crystal & symmetry & system & measured & method & remark & result \\
\hline
rhombohedral GeTe & - & -2.4% biaxial strain in the (10-10) plane & unstrained GeTe (Fm-3m): volume 27.27 Å³/atom (diffraction) & r²SCAN & - & mean atomic volume 28 Å^3/atom \\
trigonal CaO$_{2}$Zn & P3$_{1}$21, #152 & - & - & GGA-PBEsol & - & mean atomic volume 14 Å^3/atom \\
cubic H$_{6}$Rb$_{2}$Sn & Fm-3m, #225 & - & - & r2SCAN+SOC & - & E$_{f}$ -0.1 eV atom⁻¹ \\
trigonal Hf$_{2}$S$_{2}$SeTe & P3m1, #156 & - & - & TM & doubtful: it includes the strain energy of another functional's geometry & E$_{f}$ -1.4 eV atom⁻¹ \\
SnGeSiN4 & Imma & - & - & r²SCAN & - & hole effective mass (harmonic mean over directions) 0.626 m₀ \\
trigonal Ba$_{3}$HfO$_{9}$TiZr & P3m1, #156 & - & - & MACE-MPA-0 (machine-learned potential) & - & K$_{0}$ 156 GPa \\
InTe & Fm-3m & +1.5% shear strain between [001] and [110] & - & HSE & - & lowest Γ-point phonon frequency excluding acoustic modes (imaginary reported as negative) 77.91 cm⁻¹ \\
orthorhombic GeTaV & Fmmm, #69 & - & - & GGA-PBEsol & without LO-TO splitting & top zone-centre optical mode 322 cm⁻¹ \\
Al3As2Sb & I-4m2 & +1.5% biaxial strain in the (110) plane & - & r²SCAN & - & out-of-plane strain ε$_{⊥}$ for the (110) orientation -1.431 % \\
K3Ta2SbO9 & P-3m1 & - & - & r²SCAN & - & effective mass of electrons 0.90 m₀ \\
Mn5Al3 & Im-3m & - & - & HSE & - & mean atomic volume 16 Å^3/atom \\
tetragonal PbSe$_{2}$ & I4/mcm, #140 & at 1 GPa & - & GGA-PBEsol & - & lowest Γ-point phonon frequency excluding acoustic modes (imaginary reported as negative) -48.54 cm⁻¹ \\
rhombohedral Cs & R-3m, #166 & - & Cs (bcc, Im-3m): band gap 0 eV (a metal, no gap) & HSE & - & computed bandgap 0.0 eV \\
Ba2Rh & P-3m1 & - & - & r²SCAN & - & mean atomic volume 44 Å^3/atom \\
orthorhombic NbSe$_{5}$V & Pnma, #62 & - & - & r²SCAN & - & mean atomic volume 33 Å^3/atom \\
cubic Al$_{3}$Sn & Pm-3m, #221 & - & - & PBEsol+D3(BJ) & - & DOS near E$_{F}$ (about ±0.2 eV) 0.415 states/eV per atom \\